Simulation summary

- ThCr2Si2-type PrCo2Si2 (space group I4/mmm, tetragonal): GGA-PBE net magnetic moment μ 0.38 Bohr magnetons per atom
- stannite-type copper iron tin selenide: HSE net magnetic moment μ 0.00 Bohr magnetons per atom
- Fe2PtPd (space group Cmmm, orthorhombic), fixed Fe2PtNi cell: WC net magnetic moment μ 1.56 Bohr magnetons per atom
- Zn3Mn4O6F6 (space group I-43m, cubic): PBE+U net magnetic moment μ 0.84 Bohr magnetons per atom
- B2 NiMn (space group Pm-3m, cubic), [001]–[110] shear strain: +1.5%: WC net magnetic moment μ 2.17 Bohr magnetons per atom
- Co2Ni (space group Cm, monoclinic): r²SCAN net magnetic moment μ 1.44 Bohr magnetons per atom
- Mg6CrNi3O12 (space group R32, rhombohedral): r²SCAN net magnetic moment μ 0.04 Bohr magnetons per atom
- rocksalt manganese monotelluride (space group Fm-3m, cubic): GGA-PBEsol (remark: not the ground state) net magnetic moment μ 2.27 Bohr magnetons per atom
- KCrVO4 (space group Pmmn, orthorhombic): r²SCAN net magnetic moment μ 0.00 Bohr magnetons per atom
- RbAg2FeO3 (space group Pnma, orthorhombic): r²SCAN net magnetic moment μ 0.00 Bohr magnetons per atom
- ZrCrN2 (space group P-3m1), on the lattice of ZrMoN2: r²SCAN net magnetic moment μ 0.65 Bohr magnetons per atom
- In2V2O3S3 (space group C2), spins alternating (100) planes: PBE+U net magnetic moment μ 0.00 Bohr magnetons per atom
- Bi2FeAlO6 (space group R3, rhombohedral), [1-100]–[0001] shear strain: +6.75%: GGA-PBEsol net magnetic moment μ 0.50 Bohr magnetons per atom
- TaNbMn4 (space group F-43m): WC (remark: doubtful) net magnetic moment μ 0.24 Bohr magnetons per atom
- CaMn2O4 (space group C2/c, monoclinic): revTPSS net magnetic moment μ 0.00 Bohr magnetons per atom
- Fe4Co3Ni (space group Cmmm, orthorhombic): LDA net magnetic moment μ 2.11 Bohr magnetons per atom
- Ga2MnO5 (space group Cmcm): PBE+U net magnetic moment μ 0.38 Bohr magnetons per atom
- sodium ferrite (space group C2/m, monoclinic), under biaxial strain of +0.75% in the (001) plane: GGA-PBE net magnetic moment μ 0.00 Bohr magnetons per atom [measured: unstrained NaFeO2 (R-3m): saturation moment per atom 1.25 μB (in a saturating field, pulsed-field magnetization to 25 T)]
- SnReSe4 (space group P2/m, monoclinic): revTPSS net magnetic moment μ 0.18 Bohr magnetons per atom
- MnPtTe2 (space group P-3m1, trigonal), +1.5% [11-20] uniaxial strain, lateral dimensions fixed: GGA-PBE net magnetic moment μ 0.00 Bohr magnetons per atom
- triiron silicide (space group Pm-3m, cubic): GGA-PBE net magnetic moment μ 1.55 Bohr magnetons per atom [measured: Fe3Si (Fm-3m): saturation moment per atom 1.2 μB (saturation magnetization)]
- MoCuCo2 (space group P4/mmm), on the lattice of TaCuCo2: WC net magnetic moment μ 0.00 Bohr magnetons per atom
- VN (space group Fm-3m), on the lattice of NbN: LDA net magnetic moment μ 0.40 Bohr magnetons per atom
- MnPtNi6 (space group P4/mmm, tetragonal): SCAN net magnetic moment μ 1.09 Bohr magnetons per atom